Computed values

crystal & space group & system & functional & remark & result & experiment \\
\hline
orthorhombic AgCNS & - & - & GGA-PBEsol & - & ε_s 6 & - \\
ordered Sn0.375Ge0.625 & Cm & +3% (001) biaxial strain & optB88-vdW & - & density of states within about 0.2 eV of the Fermi energy 0.109 states/eV per atom; strain energy per atom 13.85 meV per atom; direction-averaged in-plane stress σ_ip (positive for tension) 2.454 GPa & - \\
ordered Mg0.6Zn0.4 & P-3m1 & - & HSE06 hybrid DFT & - & density of states within about 0.2 eV of the Fermi energy 0.196 states/eV per atom & - \\
MgRuIrGa & F-43m & - & GGA-PBEsol & - & E_f -0.2 eV/atom & - \\
Hf2Au3Cu & P4mm & - & GGA-PBEsol & - & B_0 169 GPa & - \\
hexagonal gallium(II) sulfide & - & applied [1-100]–[0001] shear of +3.6% & PET-MAD-S 1.6+D3(BJ) (machine-learned potential) & - & strain energy per atom 0.658 meV per atom; σ_shear 0.251 GPa & - \\
Ba6NaCd2In3 & Immm & +2% (010) biaxial strain & GGA-PBEsol & - & lowest zone-center optical phonon frequency (negative if imaginary) 21.38 1/cm & - \\
Ba2CaV2O8 & R-3m & cell parameters taken from Ba2SrV2O8 & r2SCAN+D3(BJ) & - & computed direct band gap 4.319 eV & - \\
zinc oxide (ZnO) & - & uniaxial strain ∥ [1-100]: -0.5% & HISS & without LO-TO splitting & highest-frequency Γ mode without LO–TO splitting 578 1/cm & unstrained ZnO (P63mc): highest zone-centre phonon = 551.7 cm⁻¹ (single crystal, 10 K, inelastic neutron scattering) \\
Zn2AlNO2 & Cmc2_1 & - & HSE06 hybrid DFT & - & E_f -1.6 eV/atom & - \\
Ti3Ru & Immm & +2% (001) biaxial strain & r2SCAN meta-GGA & - & volume per atom 16 A^3/atom & - \\
CoNiAs & P-62m & - & HSE12s & - & computed energy gap 0.0 eV & - \\
HfMoSn & I4mm & - & r2SCAN meta-GGA & - & volume per atom 19 A^3/atom & - \\
alpha-VIr & Cmmm & uniaxial strain ∥ [100]: -1.5% & PBEsol+SOC & - & average v_F 2.582 10⁵ m/s & - \\
LuNi2Si2 & I4/mmm & +2% uniaxial strain along [100] & r2SCAN meta-GGA & - & density of states within about 0.2 eV of the Fermi energy 0.557 states/eV per atom; strain energy per atom 3.360 meV per atom; axial stress under uniaxial loading (tensile positive) 3.946 GPa & - \\
BaSr5Si2O10 & Fmm2 & - & r2SCAN+D3(BJ) & - & electron band mass 0.45 mₑ & - \\
HfAuIn & F-43m & - & DFT-LDA & without LO-TO splitting & highest-frequency Γ mode without LO–TO splitting 179 1/cm & - \\
Ti2Cu & I4/mmm & - & PBEsol+DMFT & - & largest long-lived d-shell local moment in the paramagnetic state 0.096 μB; maximum equal-time d-shell moment 1.671 μB; mass enhancement m*/m 1.126 & - \\
Cd4Hg2S4TeSe & P1 & +3% (001) biaxial strain & MS1 & - & computed direct band gap 0.403 eV & - \\
ZrAuIn & F-43m & -2.25% equibiaxial strain in (111), other strain components zero & HSE06 hybrid DFT & - & computed direct band gap 0.829 eV & - \\
SrAlZn2Ga & Imm2 & - & WC & - & volume per atom 20 A^3/atom & - \\
SrPdSb & P-6m2 & - & GGA-PBEsol & - & volume per atom 26 A^3/atom & - \\
InGaSSe2 & Cc & - & optB88-vdW & - & computed direct band gap 1.431 eV & - \\
Hf4AuC2As & P-6m2 & - & r2SCAN meta-GGA & - & electron-phonon resistivity at 300 K 41 micro-ohm cm & - \\